formula & symmetry & case & functional & result & measured \\
\hline
cubic Na$_3$VS$_4$ (sodium tetrathiovanadate) & I-43m & temperature: 600, doping: 21 & a relaxation time of 10 fs in r2SCAN with spin-orbit coupling & n-type PF_max (600 K, τ = 10 fs) 22.9 μW/(cm K²); peak thermoelectric power factor (PF) for holes at 600 K with a constant relaxation time of 10 fs 35.0 μW/(cm K²) & - \\
hexagonal CaLiAs & P6$_3$/mmc & - & r2SCAN+rVV10 & density 3.30 g/cm^3; energy above the convex hull of competing phases 27 meV per atom; atomisation energy per atom 3.51 eV/atom & - \\
HfTiN & Cmmm & - & r2SCAN meta-GGA & density 9.64 g/cm^3; energy above the convex hull of competing phases 19 meV per atom; atomisation energy per atom 6.67 eV/atom; total DOS at the Fermi energy 0.42 per eV per atom & - \\
rhombohedral CsGeBr3 & R3m & - & r2SCAN+rVV10 & maximum electromechanical coupling coefficient k_t² 16.2 %; largest d$_{33}$ over all crystal orientations 28.6 pC/N; maximum longitudinal piezoelectric stress coefficient 0.68 C/m²; maximum longitudinal piezoelectric voltage coefficient 223.6 mV m/N; hydrostatic piezoelectric coefficient d$_h$ 35.2 pC/N; max. piezoelectric shear coefficient d$_{shear}$ 27.8 pC/N & - \\
LiNbO3-type ZnSnO3 & R3c & - & HSE06 hybrid DFT & theoretical bandgap energy 3.20 eV & band gap = 3.4 eV \\
TiTeSe & P21/m & - & r2SCAN meta-GGA & E$_f$ -1.06 eV/atom & - \\
cubic NbBa$_2$TlO$_6$ & Fm-3m & - & r2SCAN meta-GGA & electron effective mass m* 0.34 m_0 & - \\
NbSe2I2 & P-1 & - & r2SCAN+rVV10 & E$_f$ -0.68 eV/atom & - \\
zircon-type lutetium(III) phosphate & - & - & HSE06 hybrid DFT & E$_f$ -3.14 eV/atom & formation enthalpy = -1956 kJ/mol (powder, 298.15 K, oxide-melt solution calorimetry) \\
cubic SnAu$_2$Li & Fm-3m & - & r2SCAN meta-GGA & E$_f$ -0.35 eV/atom & - \\
MgSiTe3 & Fdd2 & - & r2SCAN+rVV10 & net magnetization 0.00 μB/atom & - \\
rhombohedral B$_2$S$_3$ (boron trisulfide) & R-3c & - & HSE06 hybrid DFT & theoretical bandgap energy 2.32 eV & B2S3 (phase not stated): band gap = 3.7 eV \\
hexagonal Na$_2$O$_2$ (disodium peroxide) & P6$_3$/mmc & - & r2SCAN+rVV10 & net magnetization 0.00 μB/atom & - \\
rock-salt BaO & Fm-3m & - & evGW0 from r2SCAN & lowest direct quasiparticle bandgap at the evGW₀ level 4.06 eV & smallest direct gap = 3.98 eV (NaCl type, single crystal, 2 K, direct gap at X point) \\
orthorhombic Sn$_3$Sr$_2$Ba$_2$Si & Imm2 & - & GGA-PBEsol & net magnetization 0.00 μB/atom & - \\
hexagonal In$_2$Ba & P6/mmm & - & r2SCAN meta-GGA & atomic volume 36.3 Å3/atom & - \\
tetragonal HfBaN$_2$ & P4/nmm & - & PBEsol, at 300 K with vibrations & vibrationally corrected PBEsol equilibrium volume at 300 K 17.67 Å3/atom & - \\
Ba2ZrS4 & I4/mmm & - & r2SCAN meta-GGA & ε(0) 40.6 & - \\
rock salt scandium monoantimonide & - & - & r2SCAN meta-GGA & lowest principal value of ρ$_e$-ph at 300 K from the r2SCAN functional 16.80 uOhm cm; r2SCAN electrical resistivity anisotropy ratio (max/min) 1; electron-phonon resistivity at 77 K in the Ziman approximation 2.22 uOhm cm; temperature coefficient of the phonon-limited resistivity at 300 K in r2SCAN 0.373 % per K; Drude relaxation time at 300 K (r2SCAN) 42.0 fs; ħω_p (r²SCAN) 2.63 eV & - \\
orthorhombic HgSrS$_2$ & Pnnm & element: Sr & PET-MAD, harmonic (on a structure that the potential relaxed and DFT didn't) & MLIP-predicted lowest ω$_{opt}$(Γ) (< 0 if imaginary) 26 cm-1; MLIP highest zone-center phonon frequency without the non-analytical correction 351 cm-1; phonon ω$_{min}$ over cell-doubling q (ML potential, < 0 if imaginary) 21 cm-1; wavenumber of the largest imaginary mode from a machine-learned force field (written as negative, 0 if absent) 0 cm-1; highest phonon frequency from a machine-learned interatomic potential 372 cm-1; average vibrational frequency calculated with a machine-learned force field 155 cm-1 & - \\
tetragonal LiTeF$_5$ & I4 & - & HSE06 hybrid DFT & theoretical bandgap energy 7.08 eV & - \\
tetragonal SnHg$_2$Se$_4$ & I-4 & - & r2SCAN+rVV10 & theoretical Kane energy at the minimum direct band gap 5.20 eV & - \\
monoclinic OsTi$_3$Na$_4$O$_{12}$ & Pc & no spin & r2SCAN meta-GGA & atomic volume 10.9 Å3/atom & - \\
triclinic Mo$_2$Tl$_2$O$_7$ & P-1 & - & G0W0@r2SCAN (with r2SCAN's spin-orbit coupling added) & theoretical direct bandgap E$_g$,dir (G0W0 with SOC) 4.32 eV; theoretical direct QP gap minus fundamental QP gap (G_0W_0, SOC included) 0.06 eV & - \\